{"formula": "Mo3Nb2", "sg": "I4/mmm, tetragonal", "xc": "PET-MAD-S 1.6 (machine-learned potential)", "volume [Å^3/atom]": 17}
{"formula": "Ga2Se3", "sg": "P6122", "case": "(0001) surface, 16.0 Å film", "xc": "DFT (PBEsol)", "electron affinity (EA) [eV]": 4.9}
{"formula": "MoWNb", "sg": "Fmm2, orthorhombic", "case": "(010) slab, 9.0 Å thick layer", "xc": "PET-OMat-S (machine-learned potential)", "surface energy σ [J/m²]": 2.7}
{"formula": "CoMnTaSc", "sg": "P4mm, tetragonal", "case": "(110) slab, 6.5 Å thick layer", "xc": "DFT (PBEsol)", "remark": "doubtful", "near-Fermi-level density of states (DOS, window half-width ≈ 0.2 eV) [states/eV per atom]": 1.452}
{"formula": "Al2GaN3", "sg": "P3m1, trigonal", "case": "neutral Li_i, periodic cell with 24 atoms", "xc": "DFT (PBEsol)", "maximum host-atom displacement [angstrom]": 0.094}
{"formula": "NbAlMo", "sg": "P3m1", "case": "(11-20) surface, 4.5 Å film", "xc": "revPBE", "remark": "doubtful: it includes the strain energy of another functional's geometry", "surface energy σ [J/m²]": 2.2}
{"formula": "gray arsenic", "case": "2D sheet, 1-layer slab", "xc": "DFT-LDA", "electron affinity (EA) [eV]": 4.0}
{"formula": "HfSi2", "sg": "C2/c", "xc": "r2SCAN meta-GGA", "lattice parameter a [angstrom]": 3.656, "b [angstrom]": 14.60, "unit-cell edge length c [angstrom]": 3.638}
{"formula": "Mo2NbTi", "sg": "Imm2, orthorhombic", "case": "(010) slab, 4.4 Å thick layer", "xc": "r2SCAN+rVV10", "near-Fermi-level density of states (DOS, window half-width ≈ 0.2 eV) [states/eV per atom]": 1.220}
{"formula": "Al2NiCo", "sg": "Pmc2_1, orthorhombic", "xc": "r2SCAN meta-GGA", "near-Fermi-level density of states (DOS, window half-width ≈ 0.2 eV) [states/eV per atom]": 0.623}
{"formula": "GeSiC2", "sg": "P63mc", "case": "neutral O interstitial, 32-atom cell, from the pure elements", "xc": "DFT (PBEsol)", "energy of formation [eV]": 0.8}
{"formula": "Ga4AlP5", "sg": "Imm2", "case": "(100) surface, 5.8 Å film", "xc": "DFT (PBE)", "⟨dNN⟩ [angstrom]": 2.359, "slab thickness between the outermost nuclei [angstrom]": 4.319, "minimum atomic pair distance r_min [angstrom]": 2.338}
{"formula": "NiCo2FeB2", "sg": "Fmm2, orthorhombic", "xc": "optB86b-vdW", "remark": "doubtful: it includes the strain energy of another functional's geometry", "E_f [eV atom⁻¹]": -0.3}
{"formula": "Al4BAs4Sb", "sg": "Cm, monoclinic", "xc": "PET-MAD-S 1.6 (machine-learned potential)", "compression modulus [GPa]": 71}
{"formula": "L10 PdPt", "sg": "P4/mmm", "xc": "r2SCAN+D3(BJ)-ATM", "volume [Å^3/atom]": 15}
{"formula": "GaTlSSe", "case": "2D sheet", "xc": "PBE+D3(BJ)", "remark": "doubtful", "valence band maximum below the vacuum level [eV]": 5.3}
{"formula": "B20 osmium monosilicide", "case": "Co_Os, 25% Co substitution", "xc": "DFT (PBEsol)", "total magnetic moment per cell [Bohr magnetons]": 0.996, "maximum atom-resolved spin moment [Bohr magnetons]": 0.630}
{"formula": "Si4GeC3", "sg": "P-43m, cubic", "case": "neutral Si_C, periodic cell with 64 atoms", "xc": "r2SCAN+D3(BJ)", "near-Fermi-level density of states (DOS, window half-width ≈ 0.4 eV) [states/eV per atom]": 0.087}
{"formula": "Na3LiF4", "sg": "Pm-3m", "xc": "DFT (PBEsol)", "computed electronic band gap [eV]": 6.3}
{"formula": "alpha-magnesium chloride", "sg": "R-3m, rhombohedral", "case": "2D sheet, 3-layer", "xc": "r2SCAN+D3(BJ)", "valence band maximum below the vacuum level [eV]": 8.5}
{"formula": "NbTiCN", "sg": "R3m, rhombohedral", "case": "(11-20) slab, 4.6 Å thick layer", "xc": "DFT (PBE)", "remark": "doubtful: it includes the strain energy of another functional's geometry", "surface energy σ [J/m²]": 3.0}
{"formula": "LiCaAs", "sg": "P-62m, hexagonal", "case": "(10-10) slab, 6.2 Å thick layer", "xc": "DFT (PBE)", "surface energy σ [J/m²]": 0.9}
{"formula": "MoW3Si8", "sg": "Cmmm, orthorhombic", "case": "Ga_Si (next to 1 Mo, 5 Si and 4 W), 1 of 24 replaced", "xc": "DFT (PBE)", "near-Fermi-level density of states (DOS, window half-width ≈ 0.4 eV) [states/eV per atom]": 0.161}
{"formula": "Ga3InP4", "sg": "R3m, rhombohedral", "case": "neutral V_Ga (site 3 of 3), 32 atoms per supercell, pure elements as reference", "xc": "revPBE+D3(BJ)", "remark": "doubtful: it includes the strain energy of another functional's geometry", "energy of formation [eV]": 4.3}
{"formula": "Al2AsSb", "sg": "R3m, rhombohedral", "case": "(11-20) slab, 10.5 Å thick layer", "xc": "HSE06 hybrid DFT", "valence band maximum below the vacuum level [eV]": 5.4}
{"formula": "Nb2AsP", "sg": "Imm2, orthorhombic", "case": "(010) slab, 5.1 Å thick layer", "xc": "DFT (PBE)", "remark": "doubtful: it includes the strain energy of another functional's geometry", "surface energy σ [J/m²]": 2.5}
{"formula": "AlIn4As5", "sg": "R3m, rhombohedral", "xc": "DFT (PBEsol)", "E_f [eV atom⁻¹]": -0.2}
{"formula": "sodium antimonite", "sg": "C2/c, monoclinic", "case": "(001) slab, 4.4 Å thick layer", "xc": "vdW-DF-cx", "valence band maximum below the vacuum level [eV]": 4.8}
{"formula": "beta-gallium oxide", "lab value": "volume = 10.44 Å³/atom (273 K, diffraction)", "xc": "PET-OMAD-S+D3(BJ) (machine-learned potential)", "volume [Å^3/atom]": 10}
{"formula": "Zn2CaP2", "sg": "P-3m1, trigonal", "case": "(11-20) slab, 8.0 Å thick layer", "xc": "HSE06 hybrid DFT", "computed lowest direct bandgap [eV]": 2.041}
{"formula": "MoSiAs", "sg": "P4/nmm", "case": "Sb substituting for Si, 1 in 8", "xc": "PET-OMAD-S (machine-learned potential)", "ΔE_sub [eV]": 2.3}
{"formula": "Sn3Bi4GeO14", "sg": "R-3m, rhombohedral", "xc": "SevenNet-l3i5+D3(BJ) (machine-learned potential)", "θD from elastic constants [K]": 399.5}